compound & symmetry & system & method & remark & calculated band gap [eV] & observed \\
\hline
Rb2InGaAs2H2 & P3m1 & 2/2 SL & PBE0 & - & 1.7 & - \\
Mg2RuAg & P4/mmm & - & DFT-PBEsol & - & 0.0 & - \\
B2AsP & P-4m2 & 3 + 3 superlattice & DFT-HSE06 & - & 1.5 & - \\
Pb2Sn4S4TeSe & Cm & 1/1 SL & DFT-HSE06 & - & 1.2 & - \\
LaRu2AsSi & I4mm & - & DFT-HSE06 & - & 0.0 & - \\
Ta5VPd2 & P-4m2 & - & DFT-r2SCAN & - & 0.0 & - \\
Cs2LaScCd2S6 & C2/m & 1/1 SL & DFT-HSE06 & - & 3.4 & - \\
CrRu2Ga2 & I4/mmm & - & DFT-HSE06 & - & 0.0 & - \\
Zr2CuAs2 & P6_3/mmc & - & DFT-PBEsol & - & 0.0 & - \\
MnPtNi2 & I-4m2 & - & PBEsol+DMFT & not the ground state & 0.0 & - \\
CoPdGe2 & Pmc2_1 & 1/1 SL & DFT-HSE06 & - & 0.0 & - \\
delafossite AgAlO2 & R-3m & - & mBJ & - & 2.3 & band gap 3.2 eV (3-layer polytype, powder, diffuse reflectance) \\
Ac2H2ClFI2 & R3m & 1/1 SL & HSE06+D3(BJ) & - & 3.7 & - \\
ZnCdSe2 & P3m1 & 3 + 3 superlattice & DFT-HSE06 & - & 1.6 & ZnCdSe2 (alloy, F-43m): band gap 2.1 eV (experimental value quoted from Adachi's 2009 compilation) \\
BaSr2TeSeS & P1 & 1/1 SL & mTASK & - & 3.8 & - \\
BaSrCaSnO & Pmm2 & 2/2 SL & SG4 & - & 0.0 & - \\
HfRu2Cu & P4/mmm & - & DFT (LDA) & - & 0.0 & - \\
HfScRu & Pmmm & 1/1 SL & DFT-r2SCAN & - & 0.0 & - \\
Zn2GaAl & C2/m & - & optB88-vdW & - & 0.0 & - \\
CeSnO4 & R-3m & 1/1 SL & DFT-HSE06 & - & 3.3 & - \\
Ta2WFe & P4/mmm & - & HSE12s & - & 0.0 & - \\
Mg3Cd3Se2Te4 & Cm & - & DFT-r2SCAN & - & 1.7 & - \\
CoSi & Pnma & - & LAK & - & 0.0 & - \\
chalcopyrite ZnGeAs2 & I-42d & - & SCAN & - & 0.4 & band gap 1.15 eV (chalcopyrite, 300 K) \\
SnTe2 & P-3m1 & - & N12-SX & - & 0.0 & - \\
CsLuTe2 & R-3m & - & DFT-HSE06 & - & 2.0 & - \\
ZrTaC2 & R-3m & 2/2 SL & DFT-r2SCAN & - & 0.0 & - \\
Pb2H2O2ClBr & P3m1 & - & DFT-HSE06 & - & 4.0 & - \\
YLuBi2O8 & C2 & 1/1 SL & DD-RSH-CAM+SOC & - & 3.5 & - \\
FeCo2Zn & Fm-3m & - & PBEsol+SOC & - & 0.0 & - \\
PbAt2 & - & 2D slab, bilayer, one layer rotated by 180°, At directly above At & DFT-HSE06 & - & 2.5 & - \\
Fe2Pt2NiAuCu2 & P-4m2 & 2 + 2 superlattice & PBEsol+DMFT & - & 0.0 & - \\